Crystal	Space group	System	Method	Remark	Result	experimental value
Sc2AuGa3	P3m1	-	r²SCAN	-	cell length a 4.326 angstrom; lattice parameter c 6.777 angstrom; mass density 7.500 g/cm³; average nearest-neighbour interatomic distance 2.662 angstrom; shortest center-to-vertex distance in the Ga coordination polyhedron 2.564 angstrom; d_max from Ga to its first coordination shell 3.244 angstrom	-
Co7Sn	Fm-3m	-	PBEsol+DMFT	-	largest persistent d-electron local moment in the paramagnet 1.084 μ_B; largest instantaneous d-shell moment m_inst 1.739 μ_B; m*/m_band 2.502	-
BaYb2NiO5	Immm	+1.5% uniaxial strain along [001], other dimensions held	PBEsol	4f moments left out	net magnetization 0.12 μB per atom	-
Tl3SeO3F3	R3, no. 146	using the Tl3TeO3F3 cell parameters	HSE06	-	threshold energy for strong absorption (10 per micrometer) 4.086 eV; 589 nm reflectivity 9.160 %; refractive index at a wavelength of 589 nm 1.868; extinction coefficient at 589 nm 0.000; refractive index at a wavelength of 193 nm 2.010; extinction coefficient at 193 nm 0.595	-
vacancy-ordered double perovskite PtRb2Cl6	Fm-3m, no. 225	ε_biax = +1% in the (001) plane	r²SCAN	-	cell volume per atom 28.0 Å³/atom	unstrained PtRb2Cl6 (Fm-3m): volume 26.82 Å³/atom (diffraction)
ReTaTe4	Amm2, no. 38	-	rev-vdW-DF2	-	mass density 9.318 g/cm³; average nearest-neighbour interatomic distance 2.752 angstrom	-
SiBr4	C2/c, no. 15	pressurized to 8 GPa	HSE06+D3	-	average electron effective mass 1.25 m_e	-
Ni9Y2Mg	R3m, no. 160	ε_biax = -1.5% in the (10-10) plane	HSE06	-	net magnetization 0.28 μB per atom	-
TiAu6Sn	C2/m	+1.5% biaxial strain in the (001) plane	MACE-MPA-0 (machine-learned potential)	doubtful: it relaxed to a cell whose proportions differ from the given one's by over 8%	E(ε) − E(0) 1.229 meV per atom; mean biaxial stress (tension positive) 0.679 GPa	-
Al2RhNi	Fm-3m, no. 225	-	PBEsol+DMFT	-	largest persistent d-electron local moment in the paramagnet 0.097 μ_B; largest instantaneous d-shell moment m_inst 1.088 μ_B; m*/m_band 1.184	-
WLi8Se3O16	P2, no. 3	-	HSE06	doubtful: two programs disagree under PBEsol	W-site bond length averaged over the 6 nearest neighbours 1.940 angstrom	-
Cu2Pt	P-3m1	-	LDA	-	elastic constant C13 150.2 GPa; elastic constant C33 356.5 GPa; elastic constant C44 62.92 GPa; Hill-averaged Poisson ratio 0.337; polycrystalline longitudinal elastic wave velocity v_l 4.944 km s⁻¹; polycrystalline transverse sound velocity 2.451 km s⁻¹	-
PdTa5	P4/mmm, no. 123	-	EAM (force field)	-	frequency of the lowest Γ-point optical mode (negative values denote imaginary frequencies) 69.53 cm-1	-
SnTaHf2S8	P3m1, no. 156	-	rVV10	-	average DOS within approximately ±0.4 eV of the Fermi level 0.234 states/eV per atom; shear modulus (VRH average) 25.07 GPa; Hill Young's modulus E_H 62.41 GPa; elastic constant C11 135.4 GPa; elastic constant C12 31.56 GPa; elastic constant C13 12.65 GPa	-
CuAg	P21/m, no. 11	[001] axis strained uniaxially by -0.75%	PBEsol	-	cell volume per atom 14.0 Å³/atom	-
Ti3Sn	Pm-3m	+1.6% biaxial strain in the (001) plane	PBEsol	-	Fermi velocity averaged over the Fermi surface 1.886 10⁵ m/s; E(ε) − E(0) 1.295 meV per atom; mean biaxial stress (tension positive) 0.514 GPa	-
Sn7Ge4Pb	P3m1, no. 156	-	HSE06	doubtful: it includes the strain energy of another functional's geometry	formation energy 0.08 eV atom⁻¹	-
MoW	Fd-3m, no. 227	-	rev-vdW-DF2	-	average DOS within approximately ±0.2 eV of the Fermi level 0.548 states/eV per atom; shear modulus (VRH average) 137.4 GPa; Hill Young's modulus E_H 355.9 GPa; elastic constant C11 504.5 GPa; elastic constant C12 181.9 GPa; elastic constant C44 123.4 GPa	-
TlInBiH	P3m1	-	r2SCAN+rVV10	-	average electron effective mass 0.17 m_e	-
Al5Cu3Ag2	Cm, no. 8	-	PBEsol	-	average DOS within approximately ±0.2 eV of the Fermi level 0.228 states/eV per atom	-
Al3InP4	Amm2, no. 38	ε_biax = -2% in the (100) plane	PBEsol	-	d_max from P to its first coordination shell 2.486 angstrom; relative change in the (100) interplanar spacing 1.477 %	-
CrMo2O8	P-3m1	-	LDA	-	net magnetization 0.18 μB per atom	-
InSiTe3	P-31m, no. 162	-	r2SCAN+D3(BJ)	-	cell length a 7.075 angstrom; lattice parameter c 7.216 angstrom; mass density 5.582 g/cm³; average nearest-neighbour interatomic distance 2.568 angstrom; shortest center-to-vertex distance in the Si coordination polyhedron 2.308 angstrom; d_max from Si to its first coordination shell 2.507 angstrom	-
Hg3BeS4	P-43m, no. 215	-	HSEsol	-	average electron effective mass 0.14 m_e	-
WMo15	Pm-3m	-	r²SCAN	-	cell volume per atom 15.6 Å³/atom	-
Mn6RuPd	Pm-3	on the lattice of V6RuPd	r2SCAN+rVV10	doubtful	net magnetization 2.63 μB per atom	-
C2H6Hg	P21/c, no. 14	-	HSE06+D3	-	calculated E_g (direct) 5.376 eV	-
Hg6ZnTe7	R3m, no. 160	-	PET-OMAD-S (machine-learned potential)	-	formation energy -0.16 eV atom⁻¹	-
Ni3CuBa2P8	P-4m2, no. 115	[110] axis strained uniaxially by -2.4%	r²SCAN	-	cell length a 6.492 angstrom; lattice parameter c 5.864 angstrom; mass density 5.123 g/cm³; average nearest-neighbour interatomic distance 2.361 angstrom; shortest center-to-vertex distance in the Cu coordination polyhedron 2.285 angstrom; d_max from Cu to its first coordination shell 2.285 angstrom	-
Ga2In	I4/mmm, no. 139	-	WC	-	average DOS within approximately ±0.2 eV of the Fermi level 0.378 states/eV per atom; Fermi velocity averaged over the Fermi surface 11.62 10⁵ m/s	-
wurtzstannite SnZnCu2S4	-	pressurized to 4 GPa	PBEsol+D3(BJ)	-	calculated E_g (direct) 0.258 eV	-
Ru4Zr2TiGe2Si2	Immm, no. 71	-	PET-OMAD-S (machine-learned potential)	without LO-TO splitting	top zone-centre optical mode 439 cm-1	-